When InScN$_2$ [R3m] (at p = 10 GPa) is calculated with DFT (LDA), the mean electron mass is 0.22 m_e.
We ran HSE06@PBE on zinc-blende CdTe [F-43m] (biaxial ε$_∥$ = +1.2%, (001) plane) and found that its calculated smallest direct gap is 1.355 eV. Experimentally, unstrained CdTe (cubic, F-43m) has a band gap of 1.45 eV.
We ran DFT (PBEsol) on ZnCdSe$_2$ [P-4m2] and found that its elastic constant C33 is 77.25 GPa, its elastic constant C44 is 28.65 GPa, its Poisson's ratio (Hill average) is 0.341, its longitudinal speed of sound in a polycrystal is 3.931 km/s, its transverse speed of sound in a polycrystal is 1.930 km/s and its elastic Debye temperature is 220.2 K.
We ran DFT (PBEsol) on In$_2$ScYN$_4$ [P4mm] and found that its calculated smallest direct gap is 0.564 eV.
We ran DFT (PBEsol) on antifluorite Na$_2$Se [Fm-3m] (biaxial ε$_∥$ = +1%, (111) plane) and found that its lattice constant a is 6.801 Å, its density is 2.638 g/cm³, its mean distance to the nearest neighbour is 2.923 Å, its shortest distance from Na to its first shell of neighbours is 2.923 Å, its longest distance from Na to its first shell of neighbours is 2.952 Å and its strain normal to the (111) plane is -0.662 %. Experiment gives unstrained Na2Se (Fm-3m) a density of 2.62 g/cm³ (298 K). Experiment gives unstrained Na2Se (antifluorite, Fm-3m) a = 6.809 Å.
We ran DFT (PBEsol) on Hf$_2$Nb$_2$C$_3$ [I4/mmm] (at the lattice parameters of Nb$_2$W$_2$C$_3$) and found that its phonon-limited resistivity at 300 K is 40 μΩ cm.
When IrPtNiAl3 [P4mm] is calculated with DFT (r2SCAN), the energy of formation is -0.9 eV/atom.
When AuCu3-type In$_3$Y (at p = 8 GPa) is calculated with DFT (LDA), the volume is 21 Å³/atom. In experiments on In3Y (Pm-3m) at ambient pressure, the volume is 24.33 Å³/atom (diffraction).